rev-vdW-DF2 run on Hf2TiS6 in C2/m, sheet, 2 layers finished: electron affinity = 5.80 eV
r2SCAN run on HfVN2 in P-6m2, #187, (11-20) surface plane, 7.3 Å film finished: work function = 3.94 eV
HSE06 run on rhombohedral alite (C3S), neutral oxygen vacancy (VO) (site 5 of 9), 27-atom cell finished: theoretical widest gap near the Fermi level = 3.685 eV, theoretical gap between filled and empty levels = 3.685 eV
r2SCAN run on Ti4GaAl3 in Pmmm, Zr substituting for Ti, 1 in 16 finished: density of states within about 0.4 eV of the Fermi level = 0.747 states/eV per atom
PBEsol run on Ti3WAl8 in Amm2, #38, vanadium at the titanium position (site 2 of 3), 1 in 9 finished: substitution energy = 0.80 eV
MACE-MPA-0 (machine-learned potential) run on Sb3Al3P2As4 in Cm finished: bulk modulus = 54 GPa
r²SCAN+D3(BJ) run on Bi2InSbTe6 in Cm, #8 (remark: doubtful: it includes the strain energy of another functional's geometry) finished: energy of mixing from BiSbTe3 and BiInTe3 in the C2/m structure = -3.294 meV/atom
rev-vdW-DF2 run on 4H-gallium monoselenide, ultrathin sheet, 3 layers finished: mean electron effective mass = 0.13 m_e
PBEsol run on Cd2PCl in P3m1, #156, (11-20) surface plane, 4.3 Å film finished: surface energy = 0.19 J/m2
HSE06 run on BAs in P63/mmc, sheet, 3 layers finished: theoretical smallest direct gap = 0.400 eV; vs lab value: bulk BAs (zinc blende, F-43m): smallest direct gap = 4.12 eV (300 K, spectroscopic ellipsometry)
PBE run on lithium niobate-type zinc metagermanate finished: lattice constant a = 5.091 Å, lattice constant c = 13.26 Å, density = 6.224 g/cm³, mean distance to the nearest neighbour = 1.918 Å, shortest distance between two atoms = 1.897 Å
HSE06@PBE run on W2MoS5Se in Cm, #8 finished: theoretical smallest direct gap = 2.052 eV
PBEsol run on zinc silicon nitride in P3m1, #156 finished: elastic constant C13 = 92.90 GPa, elastic constant C33 = 405.2 GPa, elastic constant C44 = 73.76 GPa
r2SCAN run on Ga4AlP2As3 in I-4m2, #119, (100) surface plane, 5.9 Å film finished: ionization energy = 5.45 eV
PBE run on In2Al2S5O in C2, (100) surface, 13.6 Å film (remark: doubtful: it includes the strain energy of another functional's geometry) finished: surface energy = 0.44 J/m2
r2SCAN run on K3Mg2CdF9 in P-3m1, #164 finished: density = 3.595 g/cm³, mean distance to the nearest neighbour = 2.172 Å, lattice constant a = 5.789 Å, lattice constant c = 7.150 Å, mean distance from Mg to its 6 nearest neighbours = 1.980 Å, mean distance from Cd to its 6 nearest neighbours = 2.200 Å
PBEsol run on molybdenum mononitride in P63/mmc, #194, tungsten at the molybdenum position (WMo) (site 1 of 2), 6.25% W finished: lattice constant a = 2.832 Å, lattice constant c = 11.31 Å, mean distance from the doped site to its 6 nearest neighbours = 2.117 Å, change in volume per atom = 0.114 %
PBEsol run on CrCS in Pmn21, (100) surface, 7.2 Å film (remark: doubtful: the cell's symmetry or starting geometry may have kept it from a lower structure) finished: density of states within about 0.2 eV of the Fermi level = 0.491 states/eV per atom
r²SCAN+D3(BJ) run on ZrNCl in R-3m, sheet, 1 layer finished: cleavage energy = 0.27 J/m2
WC run on Ge2SSe in P21/m, #11, ultrathin sheet, 2 layers finished: theoretical smallest direct gap = 1.318 eV; vs lab value: bulk Ge2SSe (alloy, Pnma): smallest direct gap = 1.38 eV (polarised absorption and photoreflectance)
optB86b-vdW run on CaGeSi in R3m, #160 (remark: doubtful: it includes the strain energy of another functional's geometry) finished: formation energy = -0.47 eV/atom
PET-OMAD-S (machine-learned potential) run on TaNbC in P3m1, #156, neutral carbon vacancy (VC), 27-atom cell, from the pure elements finished: formation energy = 2.54 eV
PBE run on rock-salt scandium(III) nitride in Fm-3m, #225, (001) surface plane, 11.3 Å film (remark: doubtful: the gap is so narrow that the bands may be crossed or inverted) finished: theoretical smallest direct gap = 0.049 eV; vs lab value: bulk ScN (rock-salt, Fm-3m): smallest direct gap = 2.1 eV
r²SCAN+rVV10 run on Co2Cu in P2/m, #10, (001) surface plane, 12.1 Å film finished: net magnetic moment = 1.23 μB/atom